Calculated properties

| formula | space group | case | functional | remark | result | observed |
|---|---|---|---|---|---|---|
| RhTeCl | C2/m | +3.6% shear strain between [001] and [010] | r2SCAN+rVV10 | - | directional harmonic mean hole mass ⟨1/mh*⟩⁻¹ 1.329 mₑ | - |
| AgAuSiSSe2 | P21 | - | DFT-LDA | doubtful: the cells may differ in a second way, such as a distortion that only some of them made, so their differences needn't come from the stated change | calculated band gap Eg 1.8 eV | - |
| RuCoNi₂Si₈ | R-3m, No. 166 | pressure: 6 GPa | r2SCAN+rVV10+SOC | - | near-Fermi-level density of states (DOS, window half-width ≈ 0.4 eV) 0.234 states/eV per atom | - |
| SbGaO₂Se | P4mm, No. 99 | - | DFT (r2SCAN) | - | median photon energy of the optical transitions 4.823 eV | - |
| Ba4Hf3O10 | I4/mmm | -2% uniaxial strain along [001] | hybrid DFT (HSE06) | - | calculated min. direct gap 5.204 eV; strain energy per atom 4.742 meV/atom; uniaxial stress (+ tensile, − compressive) -4.953 GPa | - |
| Li₂CuBiS₄ | I-42m, No. 121 | - | MACE-MPA-0 (machine-learned potential) | - | lowest ω_opt(Γ) (< 0 if imaginary) 72.62 1/cm | - |
| HfPtO₄ | I4₁md, No. 109 | - | DFT (PBEsol) | - | me* 0.99 mₑ | - |
| CoNi3Cu4 | P-4m2 | - | DFT (PBEsol) | - | cell length a 3.530 angstrom; c 6.954 angstrom; crystal density 9.373 g/cm^3; average nearest-neighbour interatomic distance 2.466 angstrom | - |
| Fe₂Pt₇ | P-62m, No. 189 | - | DFT (PBEsol) | - | calculated band gap Eg 0.0 eV | - |
| FeGe2 | I4/mcm | - | DFT (r2SCAN) | doubtful | average volume per atom 14 Å3/atom | - |
| BaCuPb₂ | Cmcm, No. 63 | - | vdW-DF-cx | - | formation enthalpy -0.3 eV atom⁻¹ | - |
| Ti₃Nb₂VGeSi₂ | Amm2, No. 38 | - | PET-MAD-S 1.6 (machine-learned potential) | without LO-TO splitting | highest phonon wavenumber at q = 0 (without LO–TO splitting) 442 1/cm | - |
| IrAlO4 | Cmmm | - | DFT (r2SCAN) | - | near-Fermi-level density of states (DOS, window half-width ≈ 0.4 eV) 0.431 states/eV per atom; E − E(I41md ordering) 54.74 meV/atom | - |
| CoCuO4 | I41md | at 4 GPa | DFT (PBEsol) | - | calculated band gap Eg 0.0 eV | - |
| UNCl | P4/nmm, No. 129 | - | v2-sregTM | - | net magnetization 0.7 μ_B/atom | - |
| Cs₂Sr₂PAs | P4mm, No. 99 | - | MACE-MPA-0 (machine-learned potential) | - | formation enthalpy -0.8 eV atom⁻¹ | - |
| FeSi-type RuSi | P213 | +1.5% biaxial strain in the (111) plane, other dimensions held | HISS | - | calculated min. direct gap 1.086 eV | unstrained RuSi (P213): band gap 0.26 eV (electrical transport) |
| InGa₃N₃As | R3m, No. 160 | - | hybrid DFT (HSE06) | doubtful | near-Fermi-level density of states (DOS, window half-width ≈ 0.2 eV) 0.109 states/eV per atom | - |
| KH2PO3Se | Cm | - | DFT (PBEsol) | - | average volume per atom 15 Å3/atom | - |
| Cs₂NiH₅ | P4/mmm, No. 123 | - | DFT (r2SCAN) | - | elastic modulus C33 41.37 GPa; elastic modulus C44 17.90 GPa; ν_VRH 0.235; speed of sound (longitudinal, polycrystalline) 3.257 km/s; speed of sound (shear waves, polycrystal) 1.917 km/s; elastic Debye temperature θD 236.5 K | - |
| In₆GaP₂Sb₅ | R3m, No. 160 | - | OFR2 | doubtful: it includes the strain energy of another functional's geometry | formation enthalpy -0.2 eV atom⁻¹ | - |
| Ag₅Al₂ | I4/mmm, No. 139 | pressure: 2.5 GPa | OFR2 | - | near-Fermi-level density of states (DOS, window half-width ≈ 0.2 eV) 0.230 states/eV per atom | - |
| PbZn₄S₅ | I4/mmm, No. 139 | - | MACE-MPA-0 (machine-learned potential) | without LO-TO splitting | highest phonon wavenumber at q = 0 (without LO–TO splitting) 302 1/cm | - |
| CoPd4Ga5 | P4/mmm | - | PBEsol+DMFT | - | calculated band gap Eg 0.0 eV | - |